Computed values

Zr3TiSe12 [Cm] / GFN1-xTB (tight binding) (remark: doubtful: the gap is so narrow that the bands may be crossed or inverted) / theoretical E_g: 0.0 eV
BaSiF6 [Fm-3m], (001) surface, 12.8 Å film / HSE06 / theoretical E_g: 8.4 eV
fcc RuH / HSE12 / DOS near E_F (about ±0.4 eV): 0.380 states/eV per atom
As1 C2 Ge1 Zr4 [#187] / PET-OMat-S (machine-learned potential) / ΔE_f: -0.9 eV per atom
Fe3 O3 S2 Sr2 [#55], Bi at the S position (BiS), 1 out of 8 / HSE06 / DOS near E_F (about ±0.4 eV): 0.016 states/eV per atom / net spin magnetisation per cell: 47 μB / largest atomic spin magnetic moment: 3.524 μB
Cu2 O4 Zn1 [#160], Ga at the Zn position (GaZn) (6-fold site), 1 out of 4 / LDA / DOS near E_F (about ±0.4 eV): 0.762 states/eV per atom
Mn1 Rh2 Zr1(1 1 0) slab [#225], film thickness 8.9 Å / PBEsol / vacuum work function: 4.3 eV
Cs1 P1 S1 Se2 [#71] / r2SCAN / mean atomic volume: 34 Å3/atom
Ag1 Ca2 Pd2(1 0 0) slab [#71], film thickness 6.7 Å / r2SCAN / vacuum work function: 3.5 eV
Al2 Cu2 Ni1 [#160], neutral Cu on the Al site (CuAl) (next to 6 Al and 6 Cu), 35-atom supercell, elemental reference states / PBEsol / formation energy: -0.2 eV
Mg1 Sc2 Sn1 [#123], neutral Sc on the Sn site (ScSn), 32-atom supercell, elemental reference states / OFR2 (remark: doubtful: it includes the strain energy of another functional's geometry) / formation energy: 2.4 eV
Ge8 Si1 Sn3 [#156], As at the Si position (AsSi), 1 out of 4 / r2SCAN (remark: doubtful: the moment doesn't fit the electron count, so bands are partly filled on this k-mesh) / net spin magnetisation per cell: 0.777 μB / largest atomic spin magnetic moment: 0.070 μB
Au1 Ba2 Mg1 [#160] / r2SCAN / lattice constant a: 4.789 angstrom / lattice constant c: 25.88 angstrom
LiNbO3-type LiReO₃(112̄0) slab, film thickness 7.6 Å / HSE06 / vacuum work function: 4.7 eV
Ga2 Hf6 Pd1 [#189], neutral Ar at an interstitial site (Arᵢ), 27-atom supercell, elemental reference states / PET-MAD-S 1.6 (machine-learned potential) / formation energy: 6.6 eV
Sb2 Sc3 Te1 [#194], neutral Te on the Sc site (TeSc) (next to 6 Sb), supercell of 48 atoms / LDA / DOS near E_F (about ±0.4 eV): 0.538 states/eV per atom
O2 Pr2 Te1(1 0 0) slab [#139], film thickness 4.0 Å / r2SCAN / largest atomic spin magnetic moment: 1.885 μB
Fe1 Li1 O8 W2 [#15], Ni at the Fe position (NiFe), 1 out of 4 / PBEsol (remark: not the ground state) / largest atomic spin magnetic moment: 3.787 μB
Ag3 In1 La3 [#2], Au at the Ag position (AuAg) (next to 1 Ag, 1 In and 7 La), 1 out of 12 / SevenNet-0 (machine-learned potential) / substitution energy E_sub: -1.1 eV
ordered Rb₀.₅K₀.₅N₂(0 1 0) slab [#12], film thickness 4.4 Å / r2SCAN+SOC (remark: doubtful: it includes the strain energy of another functional's geometry) / surface energy γ: 0.3 J/m2
Cr5 Mg1 Se8 [#119], vanadium at the Cr position (4-fold site), 1 out of 10 / SOGGA / net spin magnetisation per cell: 31 μB / largest atomic spin magnetic moment: 3.544 μB
BaAuZn2Si [I4mm] / r2SCAN / lattice constant a: 4.425 angstrom / lattice constant c: 10.93 angstrom / crystal density: 7.653 g cm⁻³ / average nearest-neighbor distance: 2.747 angstrom / closest atom–atom distance: 2.574 angstrom
Ba4 Ni1 [#43], neutral Ba interstitial (Baᵢ), Ni-rich case, periodic cell with 30 atoms / HSE06 (remark: doubtful: it includes the strain energy of another functional's geometry) / formation energy: 1.8 eV
Sc3InAl3N7 [Cm], Mg substituting for Sc (site 3 of 3), 1 in 9 / MACE-MPA-0 (machine-learned potential) / substitution energy E_sub: 1.9 eV
Ag1 In1 Sn2 [#123], Pb at the Ag position (PbAg), 1 out of 9 / mBEEF (remark: doubtful: it includes the strain energy of another functional's geometry) / substitution energy E_sub: 0.3 eV
Co1 Ge2 In3 Sc3(101̄0) slab [#189], film thickness 6.1 Å / HSE06 / vacuum work function: 3.9 eV
tetragonal Cs2IrCl4Br2 [I4/mmm], bismuth substituting for iridium, sublattice concentration 1/4 / LDA / DOS near E_F (about ±0.4 eV): 0.690 states/eV per atom / spin polarization near E_F: -15.43 % / net spin magnetisation per cell: 2.846 μB / largest atomic spin magnetic moment: 0.522 μB
Ba2 O9 Ta5 [#123], S at the O position (SO) (site 1 of 4), 1 out of 18 / MACE-MPA-0 (machine-learned potential) / substitution energy E_sub: 5.2 eV
Hf2PdAg3 [P4mm], Au substituting for Pd, 1 in 4 / AM05 (remark: doubtful: it includes the strain energy of another functional's geometry) / substitution energy E_sub: 0.4 eV
Mo1 N1 Ta1 [#129] / PBEsol / lattice constant a: 3.065 angstrom / lattice constant c: 7.751 angstrom; vs expt.: a = 3.081, c = 7.8 Å (diffraction)
Al1 La5 Zn4 [#123] / PET-OMat-S (machine-learned potential) / lowest Γ-point phonon frequency excluding acoustic modes (imaginary reported as negative): 39.82 cm^-1
Cu2 Ge1 Te3 [#8] / LDA / mean atomic volume: 26 Å3/atom